Calculations on Zr2HgI2Br2 (C2/m, no. 12) with r2SCAN+rVV10 yield a harmonic mean of the directional hole effective masses of 1.202 m₀.

With r2SCAN+D3(BJ), we obtain for SrIBr (Pnma) a mean clamped-ion dielectric constant of 3.861 and a directionally averaged long-wavelength refractive index of 1.965.

With r2SCAN, we obtain for chalcopyrite silver aluminum telluride a lattice constant a of 6.369 angstrom, a unit cell dimension c of 12.10 angstrom, a density of 5.278 g/cc, an avg. NN distance rNN of 2.675 angstrom and an average distance from Ag to its 4 nearest neighbors of 2.796 angstrom. Measurements on it find a = 6.29, c = 11.83 Å (chalcopyrite).

With HSEsol, we obtain for BaCO3 (R3m) (+0.5% biaxial strain in the (0001) plane) a calculated direct band gap of 6.556 eV, an E_strain of 0.209 meV per atom and an average of the two in-plane principal stresses (tension taken as positive) of 0.525 GPa.

Calculations on Pb6SnTe7 (R-3m, no. 166) with r2SCAN yield a volume per atom of 34.5 Å³ per atom.

Calculations on CuAl2AsSe2 (I-4m2) with TASK yield an electron band mass of 0.32 m₀.

Calculations on Ni2AuAg (Fm-3m, no. 225) with PBEsol yield a net magnetization of 0.12 Bohr magnetons per atom.

Calculations on Cs2Na2Mg4AsP3 (I4mm) with SCAN+rVV10 yield a harmonic mean of the directional hole effective masses of 0.694 m₀ and a formation energy referenced to the P4mm phases of CsNaMg2P2 and CsNaMg2As2 of -4.053 meV per atom.

With HSE06, we obtain for PdAg8 (I4/mmm, no. 139) an enthalpy of formation of -0.05 eV atom⁻¹.

Calculations on Ba2SrAl2MoO9 (P-3m1) with r2SCAN+D3(BJ)-ATM yield a harmonic mean of the directional hole effective masses of 1.164 m₀, a Γ-point frequency of the computational cell's topmost phonon branch of 782.2 cm-1 and a formation energy referenced to the P-3m1 phases of Sr3Al2MoO9 and Ba3Al2MoO9 of 6.631 meV per atom.

Calculations on Sc3Li2Zn (P4/mmm, no. 123) with MACE-MPA-0 (machine-learned potential) yield a shear modulus (VRH average) of 22.84 GPa, an E_Hill of 57.45 GPa, an elastic stiffness constant C11 of 59.24 GPa, an elastic stiffness constant C12 of 33.61 GPa, an elastic stiffness constant C13 of 29.83 GPa and an elastic stiffness constant C33 of 52.31 GPa.

With PET-OMat-S+D3(BJ) (machine-learned potential), we obtain for Ga2Al3N5 (R3m) an elastic stiffness constant C44 of 103.4 GPa, a Poisson's ratio (Voigt–Reuss–Hill average) of 0.241, an empirically predicted hardness HV of 17.92 GPa, a longitudinal sound speed in the polycrystalline material of 8.855 km/s, a polycrystalline transverse sound velocity of 5.169 km/s and a Debye temperature from elastic constants of 770.8 K.

Calculations on Pd5Cd (P2/m, no. 10) with HSEsol yield a calculated band gap Eg of 0.00 eV.

Calculations on Na2CaMgAs2 (P-4m2, no. 115) with HSE06 yield a calculated band gap Eg of 1.67 eV.

With r2SCAN, we obtain for LiIrNiGa (Imm2, no. 44) a volume per atom of 12.1 Å³ per atom.

With evGW@r2SCAN, we obtain for ordered Ga0.2In0.8P0.4As0.6 (Imm2, no. 44) a calculated band gap Eg of 0.88 eV.

Calculations on CaAuHg3 (I4mm, no. 107) with PBEsol (remark: without LO-TO splitting) yield a top zone-centre optical mode of 143 cm-1.

With HSE06, we obtain for HfTiZnGa (I-4m2) a calculated band gap Eg of 0.00 eV.

With PET-OMAD-S (machine-learned potential), we obtain for Hg4Zn3Se2Te5 (R3m, no. 160) (+0.8% (11-20) biaxial strain) a volume per atom of 30.3 Å³ per atom.

With rVV10, we obtain for Sn2NbTe2 (I4/mmm, no. 139) an elastic stiffness constant C33 of 56.01 GPa, an elastic stiffness constant C44 of 11.70 GPa and a Poisson's ratio (Voigt–Reuss–Hill average) of 0.275.

Calculations on Ag2HgSnS2Se2 (Fmm2) with HSE06 yield a calculated direct band gap of 0.614 eV.

Calculations on PtNi (R-3m) (+0.5% biaxial strain in the (11-20) plane) with r2SCAN+rVV10 yield a DOS within ~0.2 eV of EF of 0.617 states/eV per atom, an average Fermi velocity of 5.492 10⁵ m/s, a spin polarization near EF of -42.40 %, a largest single-site spin moment (m_max) of 0.981 μB, an E_strain of 0.876 meV per atom and an average of the two in-plane principal stresses (tension taken as positive) of 2.099 GPa. When unstrained Ni0.5Pt0.5 (alloy, Fm-3m) is measured, the ordered moment is 0.28 μB (for Ni, magnetic diffuse neutron scattering).

With WC, we obtain for rhombohedral CsGeBr3 (R3m) (remark: doubtful) a calculated direct band gap of 0.351 eV.

With r2SCAN, we obtain for GaAl3PBi3 (Cm, no. 8) an enthalpy of formation of -0.11 eV atom⁻¹.